Simulation summary

crystal, symmetry, case, measured, method, remark, electron band mass [m_e]
MgMnSe2, P-4m2, -, -, PBE+U, -, 0.22
fluorite TiO2, -, -, "TiO2 (anatase, I41/amd): electron mass 1 m_e (smallest effective mass, slightly oxygen-deficient)", r²SCAN, -, 0.82
WMoO6, P21/m, +2.25% isotropic strain within the (001) plane, -, DFT-LDA, -, 0.70
LiCuHgI4, P222, -, -, optB88-vdW+U, doubtful, 0.22
Ba3Zr2SnO9, Cmmm, -, -, r²SCAN, doubtful, 0.92
rock-salt RbI, Fm-3m, -, "electron mass 0.365 mₑ (the bare band mass, the polaron's being 0.72)", DFT-LDA, -, 0.30
WMo3Te8, P-6m2, +2% uniaxial strain along [1-100], -, r²SCAN+rVV10, doubtful, 0.58
SnGeO4, C2/m, -, -, GGA-PBE, -, 0.42
GeSi2, P-3m1, +1% isotropic strain within the (0001) plane, -, GGA-PBEsol, -, 0.27
ScPb2TaO6, Pmm2, -, -, DFT-LDA, -, 0.32
HfZrTi2O8, Amm2, -, -, GGA-PBEsol, doubtful, 1.01
BiIn3O6, R3, +2% isotropic strain within the (0001) plane, -, GGA-PBEsol, -, 0.81
GeSi5C6, Cm, -, -, GGA-PBE, -, 0.30
Ca2TiSiO6, P4/mmm, uniaxial strain ∥ [110]: -0.5%, -, GGA-PBE, -, 0.54
InGa3O6, R3, +3% isotropic strain within the (0001) plane, -, GGA-PBE, -, 0.19
Pt3SSe5, -, "two-dimensional structure, lattice fixed to that of Sn3SSe5", -, GGA-PBE, -, 0.32
InB5Al2N8, I-4m2, -, -, r²SCAN, -, 0.47
Sr2AlSbO6, Fm-3m, -, -, PBE+D4, -, 0.29
Ga2Al5As7, C2, -3% isotropic strain within the (100) plane, -, GGA-PBEsol, -, 0.33
KLiTe, P4/nmm, -, -, WC, -, 0.24
LaLuO3, C2/m, +1% uniaxial strain along [100], -, GGA-PBEsol, -, 1.18
BiNbC2, R3m, -, -, DFT-LDA, -, 0.45
KScTi2O6, Amm2, at 10 GPa, -, GGA-PBE, -, 1.55
Ta2O5, Pmmn, -1.5% isotropic strain within the (100) plane, -, GGA-PBE, -, 0.42
ScInN2, R-3m, -, -, GGA-PBEsol, -, 0.69
LiMgP, Pnma, -, -, GGA-PBEsol, doubtful, 0.31
PbTi2SiO6, P4mm, -, -, LAK, doubtful, 1.96
α-PbF2, Pnma, -, -, GGA-PBEsol, -, 0.87
SnSiO4, Fmmm, -, -, revPBE, -, 0.55
VReS4, -, "two-dimensional structure, biaxially strained in plane by -2%", -, GLLB-SC, doubtful, 0.55
Hf2ZrGeO8, P2, -, -, SCAN, -, 1.11
Hf5SiN8, F-43m, -, -, GGA-PBEsol, -, 0.25